- cubic PtCu3 [Pm-3m, no. 221], [001] axis strained by +2.4%, remaining dimensions unchanged: PBEsol density of states within about 0.2 eV of the Fermi level 0.454 states/eV per atom, mean Fermi velocity 5.088 10⁵ m/s, Drude plasma energy (mean over directions) 6.518 eV, Drude plasma energy (in the basal plane) 6.567 eV, Drude plasma energy (along c) 6.418 eV, resistivity times mean free path, ρλ (mean over directions) 8.715 10⁻¹⁶ Ω m²
- rhombohedral Sb [R-3m, no. 166], +2% biaxial strain parallel to (0001): PBEsol lowest optical phonon at the zone centre (negative if imaginary) 73.73 cm⁻¹
- α-Zr [P63/mmc], -1% biaxial strain in the (0001) plane: PBEsol density of states within about 0.2 eV of the Fermi level 1.041 states/eV per atom, mean Fermi velocity 2.981 10⁵ m/s, Drude plasma energy (mean over directions) 4.179 eV, Drude plasma energy (in the basal plane) 3.937 eV, Drude plasma energy (along c) 4.625 eV, resistivity times mean free path, ρλ (mean over directions) 11.89 10⁻¹⁶ Ω m²
- rhombohedral ordered In0.5Sc0.5N [R3m, no. 160]: PET-OMat-S (machine-learned potential) volume 15 Å³/atom
- alpha-Li2O, at 8 GPa: SCAN volume 8 Å³/atom [measured: Li2O (Fm-3m) at ambient pressure: volume 8.18 Å³/atom (diffraction)]
- α-Sn [Fd-3m, no. 227], -0.5% biaxial strain parallel to (001): PBEsol elastic Debye temperature 199.4 K [measured: unstrained Sn (gray, Fd-3m): Debye temperature 210 K]
- half-Heusler LiAlSi, -1% biaxial strain parallel to (110): PBEsol density 2.023 g/cm³, mean distance to the nearest neighbour 2.539 Å, shortest distance from Li to its first shell of neighbours 2.541 Å, longest distance from Li to its first shell of neighbours 2.553 Å, strain normal to the (110) plane 0.433 %
- quartz (SiO2) [P3_121, no. 152], -1% biaxial strain parallel to (0001): mBJ electron effective mass 0.57 m_e [measured: SiO2 (amorphous): electron mass 0.5 m_e (film, tunnelling effective mass, thermally grown thin oxide, Fowler-Nordheim tunnelling)]